{"compound": "(010) ordered Sn₀.₅Ge₀.₅O₂ surface", "space_group": "Cmmm, #65", "method": "r²SCAN", "valence band maximum below the vacuum level [eV]": 7.61}
{"compound": "Al₂ILiTe₃", "space_group": "Cm, #8", "method": "G0W0 from r2SCAN (with r2SCAN's spin-orbit coupling added)", "theoretical lowest direct energy gap at the G0W0 level including spin–orbit interaction [eV]": 3.34, "theoretical minimum direct gap minus fundamental gap from G0W0 with spin-orbit coupling [eV]": 0.03}
{"compound": "CaFeOSe", "space_group": "Cmc2₁, #36", "expt.": "ordered moment = 3.52 μB (for Fe, 5 K, powder neutron diffraction)", "method": "r²SCAN", "highest magnetic moment on any atom [μB]": 3.03, "magnetization [T]": 0.00, "energy of the lowest non-ferromagnetic order relative to the ferromagnetic state [meV per magnetic atom]": -122}
{"compound": "Co2Al5", "space_group": "P63/mmc", "expt.": "formation enthalpy = -294 kJ/mol (ε)", "method": "r²SCAN", "E_form [eV per atom]": -0.41}
{"compound": "Mg₈Pd₂Pt", "space_group": "Immm, #71", "method": "r²SCAN", "modulus of rigidity [GPa]": 32, "Young's modulus of elasticity [GPa]": 84}
{"compound": "PuRh3B2", "space_group": "P6/mmm", "method": "r²SCAN", "net magnetization [μB per atom]": 0.00}
{"compound": "La₂O₂Si", "space_group": "I4/mmm, #139", "method": "r²SCAN", "theoretical density [g/cm3]": 5.01, "signed distance to the hull of all other phases (positive above) [meV/atom]": 225, "cohesive energy Ec [eV per atom]": 6.13}
{"compound": "BeP₂Si", "space_group": "I4̄2d, #122", "method": "r2SCAN+rVV10", "cell volume per atom [Å^3/atom]": 16.6}
{"compound": "Ca₂Sb₂Sr", "space_group": "P3̄m1, #164", "method": "r2SCAN+rVV10", "modulus of rigidity [GPa]": 19, "Young's modulus of elasticity [GPa]": 48}
{"compound": "pyrochlore La2Hf2O7", "space_group": "Fd-3m", "system": "(211) surface", "method": "r²SCAN", "surface energy [J/m^2]": 1.85}
{"compound": "omega-phase Zr", "expt.": "Zr (Im-3m): volume = 23.72 Å³/atom (diffraction)", "method": "r²SCAN", "cell volume per atom [Å^3/atom]": 23.1}
{"compound": "chalcopyrite As₂SnZn", "expt.": "band gap = 0.73 eV (chalcopyrite, at Γ)", "method": "HSE06", "theoretical minimum direct energy gap [eV]": 0.70}
{"compound": "InO₄V", "space_group": "Cmcm, #63", "expt.": "InO4V (phase not stated): density = 4.61 g/cm³ (crystalline phase)", "method": "r²SCAN", "theoretical density [g/cm3]": 4.69, "signed distance to the hull of all other phases (positive above) [meV/atom]": -44, "cohesive energy Ec [eV per atom]": 5.33}
{"compound": "Al₂S₄Sr", "space_group": "Fddd, #70", "method": "r²SCAN", "bulk modulus B [GPa]": 44}
{"compound": "K2Sr(SO4)2", "space_group": "R-3m", "method": "r²SCAN", "cell volume per atom [Å^3/atom]": 13.8}
{"compound": "GeSc₂Te₄", "space_group": "C2/m, #12", "method": "r2SCAN+rVV10", "E_form [eV per atom]": -1.00}
{"compound": "N₃Ti₄Zn", "space_group": "P6₃/mmc, #194", "method": "r²SCAN", "theoretical density [g/cm3]": 5.53, "signed distance to the hull of all other phases (positive above) [meV/atom]": 26, "cohesive energy Ec [eV per atom]": 5.87, "D(EF) [per eV per atom]": 0.53}
{"compound": "(110) Ag₂CaCd₉ surface", "space_group": "I4₁/amd, #141", "method": "r²SCAN", "surface energy [J/m^2]": 0.70}
{"compound": "In₂O₅Zn₂", "space_group": "R3m, #160", "method": "r²SCAN", "cell volume per atom [Å^3/atom]": 12.9}
{"compound": "GeO₆Si₂", "space_group": "C2/c, #15", "method": "r²SCAN", "cell volume per atom [Å^3/atom]": 14.0}
{"compound": "MgTiVO4", "space_group": "Imma", "system": "start: HSE06", "method": "spin-polarised G0W0 from HSE06", "height of the lowest empty d state above the conduction band bottom from one-shot GW on top of HSE06 [eV]": 0.00}
{"compound": "(011̄2) 3R-AgInO₂ surface", "method": "r²SCAN", "valence band maximum below the vacuum level [eV]": 5.49}
{"compound": "AsBiHg", "space_group": "C2/m, #12", "method": "r2SCAN+rVV10", "relative excess of N(E) just below EF over N(E) just above [%]": -26.3, "density of states on the low-DOS side of the Fermi energy [per eV per atom]": 0.14}
{"compound": "Ca2NBr", "space_group": "R-3m", "method": "r2SCAN+rVV10", "bulk modulus B [GPa]": 64}